DFT results

monoclinic SnSi$_{2}$O$_{6}$ (space group C2) was studied in DFT (LDA), where its cell volume per atom equals 13.4 A^3/atom. monoclinic Na$_{8}$Tl$_{2}$Cl$_{3}$F$_{5}$Br$_{2}$ (space group Pm) was studied in PET-MAD-S 1.6 (machine-learned potential), where its cell volume per atom equals 20.2 A^3/atom. Within DFT-r2SCAN, rhombohedral Sc$_{2}$In$_{2}$AlN$_{5}$ (space group R3m) is found to have a cell volume per atom of 11.3 A^3/atom. Within DFT-r2SCAN, orthorhombic Ni$_{2}$GaAs (space group Pmn2$_{1}$) is found to have a cell volume per atom of 13.4 A^3/atom. MnP-type PtGe (space group Pnma) was studied in MACE-MPA-0 (machine-learned potential), where its cell volume per atom equals 16.8 A^3/atom. As measured, it has a volume of 16.14 Å³/atom (diffraction). Within DFT-r2SCAN, orthorhombic TaTiNb$_{2}$O$_{8}$ (space group Pmmm) is found to have a cell volume per atom of 11.6 A^3/atom. trigonal Ti$_{6}$V$_{3}$WSi$_{6}$ (space group P312) was studied in DFT-PBE, where its cell volume per atom equals 14.7 A^3/atom. Within CHGNet 0.3.0 (machine-learned potential), orthorhombic PtSi (space group Pnma) is found to have a cell volume per atom of 15.6 A^3/atom. As measured, it has a volume of 14.79 Å³/atom (diffraction). Within DFT-PBE, monoclinic HfZrTi$_{2}$O$_{8}$ (space group P2) is found to have a cell volume per atom of 13.0 A^3/atom. monoclinic TeSe$_{11}$ (space group C2) was studied in PET-OMat-S+D3(BJ) (machine-learned potential), where its cell volume per atom equals 25.7 A^3/atom. monoclinic InGaScAlO$_{6}$ (space group Cm) was studied in SevenNet-0 (machine-learned potential), where its cell volume per atom equals 12.2 A^3/atom. Within PET-OMat-S+D3(BJ) (machine-learned potential), trigonal Sc$_{2}$InAl$_{3}$N$_{6}$ (space group P31m) is found to have a cell volume per atom of 12.5 A^3/atom.